Calculations on a sheet of Mo2Se3Te [Pmc21] (1 layer) with PBE+D3(BJ) yield a ΔEf of -0.45 eV per atom.
With PBE, we obtain for cubic In₄Mn₃Ni₈Re [Pm-3m] a ΔEf of -0.01 eV per atom.
With r2SCAN+D3(BJ), we obtain for monoclinic AlGaInN₃ [P2₁] (remark: doubtful: it includes the strain energy of another functional's geometry) a ΔEf of -0.81 eV per atom.
Calculations on orthorhombic GeSi₃ [Fmm2] with LDA yield a ΔEf of 0.13 eV per atom.
With PBE, we obtain for tetragonal CdHgTe₂ [I-42d] (remark: doubtful: it includes the strain energy of another functional's geometry) a ΔEf of -0.29 eV per atom.
Calculations on hexagonal AlB₃N₄ [P-6m2] with LDA yield a ΔEf of -0.83 eV per atom.
With LDA, we obtain for CaHBr [P4/nmm] a ΔEf of -1.62 eV per atom.
With PBE, we obtain for monoclinic As₂BaNi₂ [C2/m] a ΔEf of -0.63 eV per atom.
With PET-OMat-S (machine-learned potential), we obtain for rhombohedral C₇Si₆Sn [R3m] a ΔEf of -0.03 eV per atom.
Calculations on orthorhombic Fe₂NiPt [Pmmm] with PET-OMat-S (machine-learned potential) yield a ΔEf of -0.15 eV per atom.
With PBEsol, we obtain for tetragonal zirconium silicon sulfide (ZrSiS) [P4/nmm] (remark: doubtful: it includes the strain energy of another functional's geometry) a ΔEf of -1.35 eV per atom.
Calculations on hexagonal FeGe [P6/mmm] with PBE yield a ΔEf of -0.12 eV per atom.
With LDA, we obtain for monoclinic GeSiW [Cm] (remark: doubtful: it includes the strain energy of another functional's geometry) a ΔEf of -0.21 eV per atom.
With r2SCAN+D3(BJ), we obtain for WMoS2Se2 [Cm] (remark: doubtful: it includes the strain energy of another functional's geometry) a ΔEf of -0.85 eV per atom.
With PET-MAD-S 1.6+D3(BJ) (machine-learned potential), we obtain for a nanosheet of monoclinic Sb₃ScSe₂Te₄ [Pm] (1 layer thick) a ΔEf of -0.50 eV per atom.
With PBE, we obtain for monoclinic PdPtSe₄ [P2₁/c] (remark: doubtful: it includes the strain energy of another functional's geometry) a ΔEf of -0.22 eV per atom.
Calculations on Ga3AlAs4 [Cm] with PBE+D3(BJ) (remark: doubtful: it includes the strain energy of another functional's geometry) yield a ΔEf of -0.35 eV per atom.
Calculations on Au3Ag2 [Immm] with PET-OMAD-S (machine-learned potential) yield a ΔEf of -0.03 eV per atom.
Calculations on a nanosheet of NbS₈TaW₂ with r2SCAN yield a ΔEf of -1.05 eV per atom.
With PBEsol, we obtain for monoclinic CrMoSi₂ [P2₁] a ΔEf of -0.36 eV per atom.
Calculations on monoclinic HgI₄Mg [P2₁/m] with revPBE+D3 yield a ΔEf of -1.01 eV per atom.
With rSCAN, we obtain for WRuIr2O8 [P2/m] (remark: doubtful: it includes the strain energy of another functional's geometry) a ΔEf of -1.32 eV per atom.
Calculations on ZrTiO4 [I-4m2] with r2SCAN (remark: doubtful: it includes the strain energy of another functional's geometry) yield a ΔEf of -3.48 eV per atom. Experiment gives ZrTiO4 (alloy, Pbcn) a formation enthalpy of -2024 kJ/mol (298 K, oxide-melt solution calorimetry).
Calculations on orthorhombic Hg₂K [Imma] with r2SCAN+SOC (remark: doubtful: it includes the strain energy of another functional's geometry) yield a ΔEf of -0.33 eV per atom. In experiments on it, the formation enthalpy is -18.5 kcal/mol (orthorhombic, 298 K).